Formula	Symmetry	Theory	Atomic volume [A^3/atom]	measured
Cd1 Ge11 Se12	Pmc21, No. 26	r²SCAN+rVV10	23.9	-
Tl2CN2 (thallium cyanamide)	I4/mmm, No. 139	r²SCAN+rVV10	20.0	-
thortveitite-type indium digermanate	-	r2SCAN meta-GGA	13.0	volume = 12.54 Å³/atom (diffraction)
Bi14WO24	P1	r2SCAN meta-GGA	17.1	-